Simulation summary

compound & space group & case & method & result & measured \\
\hline
In3Al4P6As & Cm, monoclinic & B substituting for Al (site 3 of 4), site fraction 1/12 & r²SCAN & lattice constant a 13.19 angstrom; lattice constant b 3.983 angstrom; c-axis lattice parameter 12.02 angstrom; mean dopant-site bond length (CN = 4) 2.108 angstrom; atomic volume change ΔΩ/Ω_0 -2.290 % & - \\
InCuFe2Se4 & I-42m, tetragonal & - & r²SCAN & lattice constant a 5.681 angstrom; c-axis lattice parameter 11.64 angstrom & a = 5.769, c = 11.495 Å (powder X-ray diffraction) \\
Cu7Al & Fm-3m, cubic & - & r²SCAN & lattice constant a 7.225 angstrom & - \\
delafossite CuInO2 & R-3m, rhombohedral & Si substituting for O, site fraction 1/26 & HSE06 & lattice constant a 3.325 angstrom; c-axis lattice parameter 17.62 angstrom; average distance from the impurity site to its closest neighbour 2.047 angstrom; atomic volume change ΔΩ/Ω_0 2.519 % & - \\